DFT results

- cubic BaSnO₃: PBE0@PBE calculated band-gap energy 3.31 eV; vs measured: band gap = 3.1 eV (perovskite)
- NaLiBaCa₅N₂ (space group Amm2, no. 38): PET-OMAD-S (machine-learned potential) heat of formation -0.46 eV/atom
- graphite (C) (space group P63/mmc), sheet, 2 layers: MS2 (remark: doubtful) electron work function 4.08 eV; vs measured: C (graphene, P63/mmc): work function = 4.39 eV (monolayer, threshold X-PEEM)
- La₃YO₆ (space group Pm, no. 6): PBE0 calculated maximum bandgap in the neighbourhood of the Fermi energy 6.064 eV, calculated energy of the lowest unoccupied state relative to the highest occupied state 6.064 eV
- HfTi₂CN₂ (space group I4mm, no. 107): DFT-PBE calculated band-gap energy 0.00 eV
- TiMoN₂ (space group P3̄m1, no. 164), (101̄0) surface, 9.8 Å thin film: revPBE (remark: doubtful: it includes the strain energy of another functional's geometry) surface energy σ 1.86 J/m2
- orthorhombic PtSi, (001) surface, 9.0 Å thin film: WC density of states N(E) averaged over approximately E_F ± 0.2 eV 0.409 states/eV per atom
- CdI2, Al substituting for Cd in a sheet, under +2.25% of biaxial strain in its plane, 14.3% Al: HSE06@PBE E_vac − E_CBM 3.81 eV
- B2 NiAl, (110) surface, 12.2 Å thin film: DFT-PBEsol density of states N(E) averaged over approximately E_F ± 0.2 eV 0.474 states/eV per atom
- Y₂ScInN₄ (space group R3̄m, no. 166), (112̄0) surface, 5.1 Å thin film: DFT-PBE surface energy σ 2.17 J/m2
- SnSiO₄ (space group Cmmm, no. 65), substitutional nitrogen on the oxygen site (4-fold site), 6.25% N doping, +3% biaxial strain in the (010) plane ({110} in the parent tetragonal cell): DFT (LDA) total magnetic moment per cell 1 μB, maximum local spin moment 0.719 μB
- MoNiP (space group P6̄2m, no. 189), neutral antisite phosphorus on the molybdenum sublattice, 27-atom supercell: DFT-PBEsol density of states N(E) averaged over approximately E_F ± 0.4 eV 0.571 states/eV per atom
- CuAlSn₂O₆ (space group R3, no. 146): DFT-PBE a 5.329 Å, lattice parameter c 13.83 Å
- Ti3VAl2C2 (space group P3m1), N substituting for C (next to 3 Ti and 3 V), 12.5% N: DFT-PBEsol density of states N(E) averaged over approximately E_F ± 0.4 eV 0.457 states/eV per atom
- pyrite-type OsSe₂, substitutional sulfur on the selenium site, 1 out of 16: DFT-PBEsol ΔE_sub -0.20 eV
- fluorite-type CoSi₂ (space group Fm3̄m, no. 225), (111) surface, 12.3 Å thin film: PET-OMat-S (machine-learned potential) surface energy σ 1.28 J/m2